DFT results

With GGA-PBEsol, we obtain for neutral antisite molybdenum on the nickel sublattice in F6MoNi (R-3) (supercell size: 32 atoms) a net spin magnetic moment per cell of 0.000 μB. With r2SCAN+rVV10, we obtain for the Al2As3In (010) surface (Pmn2_1) (film thickness 12.4 Å) an ionization potential (IP) of 5.30 eV. Calculations on the CrMnV4 (110) surface (P4/mmm) (film thickness 8.1 Å) with GGA-PBEsol yield a D(E) averaged from about 0.2 eV below to about 0.2 eV above EF of 1.060 states/eV per atom. Calculations on the (100) surface of Cs4Cl3Br (I4/mmm) (7.0 Å film) with HSE06 yield a theoretical band gap of 5.39 eV. Calculations on a 2D slab of CNb2SSe (P3m1) (1L) with r2SCAN+D3(BJ) yield a nearest-neighbor distance averaged over all atoms of 2.362 Å, a vertical distance between the top and bottom atoms of 5.764 Å and a lattice constant a of 3.296 Å. With HSE06, we obtain for Cu3IrIn8 (Pm-3m) an E_form of -0.11 eV atom⁻¹. With r2SCAN+D3(BJ)-ATM, we obtain for neutral antisite zirconium on the hafnium sublattice (site 4 of 4) in Hf4SSe9Zr (P3m1) (45-atom simulation cell, with respect to the elemental phases) a ΔEf of -0.07 eV. With GGA-PBEsol, we obtain for the Fe3Ge2 (10-11) surface (R-3m) (film thickness 4.2 Å) a nearest-neighbor distance averaged over all atoms of 2.361 Å, a film thickness (nucleus to nucleus) of 3.459 Å and a shortest nearest-neighbor distance of 2.318 Å. Calculations on the (110) surface of rock-salt GaTe (Fm-3m) (4.1 Å film) with LDA (remark: doubtful: it includes the strain energy of another functional's geometry) yield a surface energy γ of 0.43 J/m^2. With LDA, we obtain for Cu2NiSnO4 (P2/m) a maximum spin magnetic moment on a single atom of 0.000 μB. With HSE06, we obtain for Ca8Pd6Sr (R-3) a theoretical band gap of 0.00 eV. With HSE06, we obtain for GeBiTe3 (C2/m) a theoretical band gap of 0.00 eV. Calculations on Cl2KTl (Fm-3m) with PET-OMat-S (machine-learned potential) yield a longitudinal acoustic velocity (polycrystalline average) of 2.649 km s⁻¹, a vt (polycrystal) of 1.341 km s⁻¹ and a θD from elastic constants of 145.5 K. With HSE03, we obtain for substitutional magnesium on the scandium site (next to 4 Ag, 3 Ga and 1 Zn) in Ag2GaSc4Zn (R-3m) (1 of 16 replaced) a D(E) averaged from about 0.4 eV below to about 0.4 eV above EF of 0.547 states/eV per atom. Calculations on the Au3Si2Sr (100) surface (C2/m) (film thickness 21.9 Å) with r2SCAN+D3(BJ)-ATM+SOC yield a D(E) averaged from about 0.2 eV below to about 0.2 eV above EF of 0.316 states/eV per atom. Calculations on the (010) surface of ScIn4N5 (Cm) (7.0 Å film) with optB88-vdW yield an electron affinity of 4.03 eV. With MACE-MPA-0 (machine-learned potential), we obtain for Br2Ca3O4Si (P-1) a G_VRH of 18.15 GPa, an E_VRH of 46.88 GPa, an isotropic Poisson ratio (VRH) of 0.291, a longitudinal acoustic velocity (polycrystalline average) of 4.302 km s⁻¹, a vt (polycrystal) of 2.334 km s⁻¹ and a θD from elastic constants of 292.9 K. With OFR2, we obtain for MgTi2Nb (P4/mmm) a D(E) averaged from about 0.4 eV below to about 0.4 eV above EF of 1.300 states/eV per atom. With PET-OMAD-S (machine-learned potential), we obtain for SeSn6Te4 (C2) an E_form of -0.21 eV atom⁻¹. With GGA-PBEsol, we obtain for a neutral aluminum vacancy defect in AlPdTiZn (F-43m) (supercell size: 32 atoms) a D(E) averaged from about 0.4 eV below to about 0.4 eV above EF of 0.470 states/eV per atom. Calculations on a 2D slab of BeSe with TASK yield an electron affinity of 1.71 eV. Calculations on IrPd2Te6 (P-31m) with HSE06 yield a theoretical band gap of 0.00 eV. With MS1, we obtain for the BaSi2 (010) surface (C2/m) (film thickness 10.4 Å) (remark: doubtful: it includes the strain energy of another functional's geometry) a surface energy γ of 0.62 J/m^2. With GGA-PBEsol, we obtain for the AlPtSr2 (11-20) surface (R3m) (film thickness 8.7 Å) a theoretical band gap of 0.00 eV. With SevenNet-0 (machine-learned potential), we obtain for Ti3Co2RuSi3 (Amm2) an E_form of -0.85 eV atom⁻¹. With BEEF-vdW, we obtain for substitutional germanium on the aluminum site (site 1 of 3) in Al5Ti (C2/m) (1 of 30 replaced) (remark: doubtful: it includes the strain energy of another functional's geometry) an energy of substitution of 0.23 eV. Calculations on In substituting for Ga in BaAu2GaGe (I-4m2) (20% In) with WC yield a D(E) averaged from about 0.4 eV below to about 0.4 eV above EF of 0.474 states/eV per atom. Calculations on ScZrRuGa (P4mm) with HSE06 yield a theoretical band gap of 0.00 eV. With LDA, we obtain for alpha-O3Ti2 a theoretical band gap of 0.00 eV. Measurements on O3Ti2 (R-3c) find a band gap of 0.2 eV (corundum, optical conductivity). With GGA-PBEsol, we obtain for the CsI3Ni (10-10) surface (P6_3/mmc) (film thickness 13.7 Å) (remark: not the ground state) a surface energy γ of 0.09 J/m^2. Calculations on Ca2CdSbBr3 (P4/mmm) with SCAN yield an E_form of -1.56 eV atom⁻¹. Calculations on the As4Ga2In3Sb (010) surface (Cm) (film thickness 4.2 Å) with r²SCAN yield an electron affinity of 3.54 eV.